Sr4Ca4Si3Ge (#107); PBEsol; volume per atom: 30 Å^3/atom
Pt2Ni3Al5 (110) surface (#123), d_slab = 4.2 Å; HISS; calculated energy gap: 0.0 eV
Ba2AgAuAs2 (11-20) surface (#187), d_slab = 9.1 Å; r²SCAN+SOC; CBM depth below vacuum: 2.8 eV
TiMo4 (#166), Ta_{Ti}, sublattice concentration 1/7; r2SCAN; electronic density of states near the Fermi level (within about 0.4 eV): 0.534 states/eV per atom
Fr2SnI4 (I4/mmm); PBEsol; mh* (harmonic average over directions): 0.115 m0; Hill shear modulus: 4.90 GPa; aggregate Young's modulus Y (VRH): 13.08 GPa; elastic stiffness coefficient c11: 33.23 GPa; elastic stiffness coefficient c12: 2.09 GPa
Pd2AgCu5 (I4/mmm), neutral Ag-on-Cu antisite (next to 2 Ag, 6 Cu and 4 Pd), 32-atom cell; HSE12; electronic density of states near the Fermi level (within about 0.4 eV): 0.212 states/eV per atom
Nb4CrN5 (110) surface (#87), d_slab = 9.7 Å; r2SCAN; mean nearest-neighbor separation: 2.066 Å; geometric slab thickness excluding atomic radii: 8.755 Å; shortest nearest-neighbor distance: 1.983 Å
Cr4AlGeC2 (#187); PBEsol; incompressibility: 208 GPa
La3CrAlS7 (#173); r²SCAN+rVV10; maximum spin magnetic moment on a single atom: 3.542 μ_B
Pb5SSe2Te2 (Fmm2), Br substituting for Te (site 1 of 2), 1 in 6; HSE06 (remark: doubtful); substitution energy: -0.1 eV
monoclinic YNbO4, Li_{Nb}, sublattice concentration 1/8; SCAN0 (remark: doubtful); calculated widest DOS gap near the Fermi level EF: 3.921 eV [experimental value: undoped YNbO4 (C2/c): band gap 4.1 eV (powder, absorption edge and luminescence excitation)]
Zr2Ni2GeSb (I-42d); r2SCAN; volume per atom: 18 Å^3/atom
eta-AuSn4 (010) surface (#68), d_slab = 17.6 Å; r2SCAN; calculated energy gap: 0.0 eV
orthorhombic SrZrO3 (#62), P_{O} (site 2 of 2), sublattice concentration 1/24; ωB97X; calculated gap between the highest occupied and lowest unoccupied levels: 6.658 eV; cell spin magnetic moment: 1 μ_B; maximum spin magnetic moment on a single atom: 0.351 μ_B
Zr2TiPtS8 (#10); HSE06+D3; strong-absorption onset (α = 10 μm⁻¹): 1.895 eV; R(589 nm): 32.39 %; RI at 589 nm: 3.477; extinction coefficient at 589 nm: 0.727; RI at 193 nm: 2.168; extinction coefficient at 193 nm: 1.395
ordered AgTe0.5S1.5 (#9), Se_{S} (site 3 of 3), dopant: Se, 4.17%; PBEsol; calculated widest DOS gap near the Fermi level EF: 0.840 eV; calculated gap between the highest occupied and lowest unoccupied levels: 0.840 eV